Experiment gives BaMg2Sb2 (P-3m1) a volume of 31.92 Å³/atom (diffraction). We ran DFT (r2SCAN) on tetragonal BaMg2Sb2 (#139) and found that its mean atomic volume is 31 Å³/atom.
Measurements on Si0.9Ge0.1 (alloy, Fd-3m) find a thermal conductivity of 10 W/(m K) (323 K, approximate value, thin film). When GeSi9 (R3m) is calculated with PET-MAD-S 1.6 (machine-learned potential), the lowest optical-branch frequency at the BZ center (negative for an imaginary mode) is 71.11 cm-1, the average κ_L at 300 K is 74.30 W/m·K, the phonon thermal conductivity perpendicular to the c-axis at 300 K is 89.97 W/m·K, the c-axis phonon thermal conductivity κ_ph at T = 300 K is 42.94 W/m·K and the average κ_L at 300 K (isotopically pure) is 81.91 W/m·K.
When tetragonal Ba2VO4 (#139) (+3% equibiaxial strain in (100)) is calculated with hybrid DFT (HSE06), the net spin moment is 0.1 μ_B/atom.
When hexagonal SrMgAl4 (#191) (ε_[11-20] = -1%, uniaxial) is calculated with SCAN, the average DOS within approximately ±0.2 eV of the Fermi level is 0.420 states/eV per atom.
We ran hybrid DFT (HSE06) on tetragonal ZrRuIrSi2 (#119) and found that its mean atomic volume is 15 Å³/atom.
We ran DFT (LDA) on tetragonal Sn4S5 (#87) (+2.4% equibiaxial strain in (110)) and found that its average DOS within approximately ±0.2 eV of the Fermi level is 0.448 states/eV per atom, its energy difference ΔE with respect to the unstrained lattice is 8.013 meV per atom and its direction-averaged in-plane stress σ_ip (positive for tension) is 2.171 GPa.
When zinc-blende SiGe (F-43m) (+2.4% shear strain between [001] and [110]) is calculated with PET-MAD-S 1.6 (machine-learned potential), the lowest optical-branch frequency at the BZ center (negative for an imaginary mode) is 408.5 cm-1, the average κ_L at 300 K is 128.3 W/m·K and the average κ_L at 300 K (isotopically pure) is 184.9 W/m·K.
When trigonal ordered GaP0.5As0.5 (#156) is calculated with DFT (r2SCAN), the lowest optical-branch frequency at the BZ center (negative for an imaginary mode) is 43.28 cm-1.
In experiments on unstrained Si (Cmcm), the smallest direct gap is 1.39 eV (powder, optical absorption edge). When open-framework Si (Si24) (#63) (sheared by +1.12% between the [010] and [001] axes) is calculated with r2SCAN+rVV10, the theoretical minimum direct band gap is 0.737 eV.
When triclinic WSCl4 (#2) (at a pressure of 2 GPa) is calculated with HSE06+D3(BJ) (remark: without LO-TO splitting), the ω_max(Γ) is 597 cm-1.
When Ti2TaRh (P4/mmm) is calculated with DFT (r2SCAN), the mean atomic volume is 16 Å³/atom.
We ran hybrid DFT (HSE06) on PtCu3Ag2 (P-3m1) (remark: without LO-TO splitting) and found that its ω_max(Γ) is 210 cm-1.
We ran SevenNet-l3i5 (machine-learned potential) on rhombohedral Sr4OSe3 (#166) and found that its mean atomic volume is 27 Å³/atom.
We ran DFT (PBEsol) on tetragonal BaTi2P2 (#139) and found that its mean atomic volume is 21 Å³/atom.
When orthorhombic LaLu2Ga2 (#69) is calculated with PET-OMAD-S (machine-learned potential), the mean atomic volume is 26 Å³/atom.
We ran r2SCAN+D3(BJ) on rhombohedral As2SSe2 (#166) (+1.5% equibiaxial strain in (0001)) and found that its energy difference ΔE with respect to the unstrained lattice is 4.258 meV per atom and its direction-averaged in-plane stress σ_ip (positive for tension) is 2.023 GPa.
We ran hybrid DFT (HSE06) on orthorhombic ZrPdAl2 (#63) (remark: doubtful: it includes the strain energy of another functional's geometry) and found that its ΔH_f is -0.9 eV per atom.
When monoclinic La2CoRh2Ni (#12) is calculated with r2SCAN+SOC, the theoretical energy band gap is 0.0 eV.
When orthorhombic ZrPSe (#71) is calculated with HISS, the theoretical energy band gap is 0.0 eV.
In the lab, unstrained Li0.5Ag0.5GaSe2 (alloy, I-42d) shows a band gap of 2.2 eV. When tetragonal LiAgGa2Se4 (#121) (same cell size and shape as LiAgGa2S4) is calculated with DD-PBE0+SOC, the theoretical minimum direct band gap is 2.166 eV.
When rhombohedral BaAuCuZn (#160) is calculated with hybrid DFT (HSE06), the theoretical energy band gap is 0.0 eV.
We ran hybrid DFT (HSE06) on Cu2NbAs2 (P-3m1) and found that its mean atomic volume is 16 Å³/atom.
We ran CAM-B3LYP on tetragonal Ca2ScAgO4 (#123) and found that its theoretical minimum direct band gap is 6.562 eV.
We ran DFT (PBEsol) on CuSn (P21/m) and found that its lowest optical-branch frequency at the BZ center (negative for an imaginary mode) is 84.82 cm-1.
We ran PET-OMAD-S (machine-learned potential) on HgZn5S3Te3 (P3m1) and found that its mean atomic volume is 24 Å³/atom.
As measured, unstrained Zn2PN3 (Cmc21) has a band gap of 3.7 eV (powder, diffuse reflectance). When wurtzite-derived Zn2PN3 (+2% equibiaxial strain in (010)) is calculated with B1WC, the theoretical energy band gap is 3.8 eV.
We ran DFT (PBEsol) on cubic GdPd2In (#225) (+2% biaxial strain in (001), no Poisson relaxation) and found that its lowest optical-branch frequency at the BZ center (negative for an imaginary mode) is 58.32 cm-1.
We ran vdW-DF-cx on tetragonal YZrN2 (#123) and found that its average DOS within approximately ±0.2 eV of the Fermi level is 0.222 states/eV per atom and its avg. Fermi velocity v_F is 8.850 10⁵ m/s.
When orthorhombic ordered FrBr0.75I0.25 (#65) is calculated with DFT (r2SCAN), the m_e* is 0.34 m_0.
We ran DFT (PBEsol) on tetragonal Sc4RuIr3 (#139) and found that its elastic stiffness c33 is 293.0 GPa, its elastic stiffness c44 is 83.88 GPa, its Poisson's ratio (Voigt–Reuss–Hill average) is 0.295, its polycrystalline longitudinal sound velocity is 5.128 km s⁻¹, its transverse wave speed c_T in a polycrystalline solid is 2.764 km s⁻¹ and its Debye temperature from elastic constants is 364.0 K.
When tetragonal Mg4RhAu (#123) (same cell size and shape as Mg4RhCu) is calculated with WC, the average DOS within approximately ±0.2 eV of the Fermi level is 0.264 states/eV per atom.
When cubic RbKS (#216) is calculated with DFT (LDA) (remark: without LO-TO splitting), the ω_max(Γ) is 184 cm-1.